Calculated properties

SnSi3O8 (#71) | DFT (PBEsol) | average electron effective mass 0.34 m_e
Cd3Zr (P4/mmm) | r2SCAN meta-GGA | basal-plane ρe-ph at 300 K 11.16 μΩ·cm | ρc (phonon-limited, 300 K) 17.61 μΩ·cm | λ 0.305 | conduction-electron mean free path at 300 K 10.91 nm
CsRbBi2S4 (#5), shear strain of +1.2% between the [100] and [010] directions | HSE06 hybrid DFT (remark: without LO-TO splitting) | highest phonon wavenumber at q = 0 (without LO–TO splitting) 316 cm^-1
LaLuO3 (#187) | DD-r²SCANH | calculated electronic band gap 4.51 eV [observed: LaLuO3 (Pnma): optical gap = 5.6 eV (at an unstated temperature, on a single crystal)]
K2Na2SnO4 (C2/m) | DFT (PBEsol) | θD^el 379.6 K
AgLaF4 (#123) | rMS-RPBEl | average electron effective mass 0.64 m_e
NaHgBiF6 (#143) | G0W0+BSE | electron–hole binding energy of the lowest direct excitonic state 1.555 eV | lowest bright exciton energy 5.545 eV | refractive index n at 589 nm with electron-hole interaction 1.745
NiAu3 (#194) | HSEsol | density of states N(E) averaged over approximately EF ± 0.2 eV 0.330 states/eV per atom
Cs2TiIBr4Cl (#107) | r2SCAN meta-GGA | volume per atom 36.5 A^3/atom
Ti2HfRh3 (#123) | DFT (PBEsol) | ρλ figure of merit for basal-plane transport 9.802 10⁻¹⁶ Ω m² | c-axis resistivity scaling figure of merit (ρ0λ) 19.54 10⁻¹⁶ Ω m² | Poisson's ratio νH in the Hill approximation 0.381 | polycrystalline longitudinal sound velocity 5.076 km s⁻¹ | shear sound speed (polycrystalline) 2.226 km s⁻¹ | θD^el 302.0 K
Hg2Be3S3Te2 (#160) | HSE06 hybrid DFT | volume per atom 21.8 A^3/atom
YPdGa2Al4 (#123) | r2SCAN meta-GGA | ΔHf -0.60 eV per atom
SnGe2STe2 (#156) | r2SCAN meta-GGA (remark: without LO-TO splitting) | highest phonon wavenumber at q = 0 (without LO–TO splitting) 220 cm^-1
LiCuHgSnS4 (#82) | PBE0 | calculated minimum direct energy gap 2.152 eV
LaBrI2 (Cmcm), -1.5% biaxial strain in the (010) plane | r²SCAN+D3(BJ) | lowest zone-centre optic mode frequency (negative when imaginary) 48.70 cm^-1
GaIn3As4 (P-3m1), +4.5% shear strain between [1-100] and [0001] | r²SCAN+D3(BJ) | total energy per atom referenced to zero strain 2.648 meV atom⁻¹ | shearing stress 0.832 GPa
GdCuO2 (#194), biaxially strained by -2% in the (0001) plane | r2SCAN meta-GGA | volume per atom 15.6 A^3/atom
AlB (#166) | TPSS | density of states N(E) averaged over approximately EF ± 0.2 eV 0.193 states/eV per atom | mean Fermi velocity ⟨vF⟩ 13.04 10⁵ m/s
Cd6S4TeSe (#8) | DFT (PBEsol) | compression modulus 56 GPa
SrGeP2 (#122) | DFT-LDA | average electron effective mass 0.38 m_e
MgSnS2 (#156) | r2SCAN meta-GGA (remark: doubtful) | average electron effective mass 0.57 m_e
LuCuSi (#186), biaxially strained by +3% in the (0001) plane | r2SCAN meta-GGA | density of states N(E) averaged over approximately EF ± 0.2 eV 0.133 states/eV per atom | total energy per atom referenced to zero strain 17.39 meV atom⁻¹ | mean in-plane stress (negative in compression) 5.549 GPa
TiSi3C4 (#156) | DFT (PBEsol) | ΔHf -0.17 eV per atom
PdRh2 (#139) | DFT-LDA | lowest zone-centre optic mode frequency (negative when imaginary) 143.0 cm^-1
WSn2 (#140) | HSE06 hybrid DFT | compression modulus 144 GPa
CaLaCoCu (#5) | vdW-DF3-opt2 | volume per atom 21.9 A^3/atom
Rb3ClBr2 (#164) | MACE-MPA-0 (machine-learned potential) | lowest zone-centre optic mode frequency (negative when imaginary) 43.05 cm^-1
TiPdAl (#194) | MACE-MPA-0 (machine-learned potential) | lowest zone-centre optic mode frequency (negative when imaginary) 53.71 cm^-1
SrCaCd (#129) | DFT (PBEsol) | volume per atom 35.9 A^3/atom
CaO, biaxially strained by -1.6% in the (111) plane | N12 | calculated minimum direct energy gap 3.970 eV [observed: unstrained CaO (NaCl structure, Fm-3m): smallest direct gap = 6.88 eV (2 K, at X)]
RbKSe6At2 (#146) | DFT (PBEsol) (remark: doubtful) | ⟨ε∞⟩ 6.387 | zero-frequency electronic refractive index (directional average) 2.527
Cd3Zn2Te5 (R3m), +3% uniaxial strain along [11-20] | HSEsol | calculated minimum direct energy gap 1.508 eV | total energy per atom referenced to zero strain 4.217 meV atom⁻¹ | σ_uniaxial (tensile > 0) 1.424 GPa [observed: Zn0.40Cd0.60Te (alloy, F-43m): band gap = 1.84 eV (film, 4.5 K, exciton photoluminescence plus binding energy)]